{"formula": "trigonal tellurium", "sg": "P3_121", "xc": "PBE+D3(BJ)", "mean atomic volume [A^3/atom]": 31.7, "experiment": "volume = 34.00 Å³/atom (diffraction)"}
{"formula": "scheelite-type calcium selenate", "case": "using the CaMoO4 cell parameters", "xc": "PBEsol", "computed direct band gap [eV]": 3.499}
{"formula": "Sn4AuPd6Ag", "sg": "P-3m1", "xc": "PBE", "K0 [GPa]": 117}
{"formula": "antimony oxysulfide", "case": "ultrathin sheet, uniaxial strain εyy = +2.4%, y in-plane and ⊥ shortest lattice vector", "xc": "LDA", "valence band maximum below the vacuum level [eV]": 5.61}
{"formula": "HgCd2Te3", "sg": "I-4m2", "xc": "PET-OMat-S (machine-learned potential)", "C44 [GPa]": 18.59, "Poisson's ratio (Hill)": 0.329, "longitudinal wave speed cL in a polycrystal [km s⁻¹]": 2.870, "speed of sound (shear waves, polycrystal) [km s⁻¹]": 1.448, "Debye temperature from elastic wave velocities [K]": 145.6}
{"formula": "Re3N", "sg": "P-6m2", "case": "ε_biax = +2% in the (11-20) plane", "xc": "PBEsol", "mean atomic volume [A^3/atom]": 12.4}
{"formula": "Sc3Al2N5", "sg": "R-3m", "case": "-1% biaxial strain in the (11-20) plane", "xc": "SevenNet-0 (machine-learned potential)", "energy relative to the unstrained structure [meV/atom]": 2.814, "half-trace of the in-plane stress tensor (compression negative) [GPa]": -4.468}
{"formula": "SnCdCu2Te2S2", "sg": "Fmm2", "case": "biaxially strained by +3% in the (001) plane, cell otherwise fixed", "xc": "HSE06+D3(BJ)-ATM", "computed direct band gap [eV]": 0.429}
{"formula": "α-AlF3", "sg": "R-3c", "xc": "PBEsol", "lattice parameter a [angstrom]": 4.946, "lattice constant c [angstrom]": 12.51, "D_calc [g/cm3]": 3.157, "mean nearest-neighbor separation [angstrom]": 1.808, "shortest bond length from Al to its first coordination sphere [angstrom]": 1.808, "maximum distance from Al to its first-shell neighbors [angstrom]": 1.808, "experiment": "a = 4.925, c = 12.448 Å (VF3 type), density = 3.07 g/cm³ (288 to 298 K)"}
{"formula": "breithauptite (nickel antimonide)", "case": "+2% [0001] uniaxial strain, lateral dimensions fixed", "xc": "MACE-MPA-0 (machine-learned potential)", "remark": "without LO-TO splitting", "top zone-centre optical mode [1/cm]": 222}
{"formula": "ordered In0.5Ga0.5P", "sg": "P3m1", "case": "shear strain of +3.6% between the [1-100] and [11-20] directions", "xc": "PBE0@PBE", "computed VBM–CBM gap [eV]": 2.01, "experiment": "unstrained In0.5Ga0.5P (alloy, F-43m): band gap = 1.9 eV (298 K, direct, random alloy (disordered Ga/In))"}
{"formula": "Ag2BaAs2", "sg": "I4/mmm", "xc": "PBE", "D_calc [g/cm3]": 6.925, "mean nearest-neighbor separation [angstrom]": 2.868, "lattice parameter a [angstrom]": 4.594, "lattice constant c [angstrom]": 11.43, "⟨dNN⟩ (Ag site, 4-fold coordination) [angstrom]": 2.760, "experiment": "a = 4.603, c = 10.867 Å (295 K, diffraction)"}
{"formula": "alpha-bismuth selenide", "xc": "PET-OMat-S+D3(BJ) (machine-learned potential)", "mean atomic volume [A^3/atom]": 28.3, "experiment": "volume = 28.38 Å³/atom (diffraction)"}
{"formula": "Ta2O5", "sg": "Pmmn", "xc": "vdW-DF", "harmonic mean of the directional hole effective masses [m_0]": 2.224}
{"formula": "Ag4SrAs2", "sg": "R-3m", "xc": "revPBE", "mean atomic volume [A^3/atom]": 22.4}
{"formula": "IrO2", "sg": "Pa-3", "case": "-1% biaxial strain in the (111) plane", "xc": "PET-OMat-S (machine-learned potential)", "mean atomic volume [A^3/atom]": 9.9, "experiment": "unstrained IrO2 (P42/mnm): volume = 10.68 Å³/atom (diffraction)"}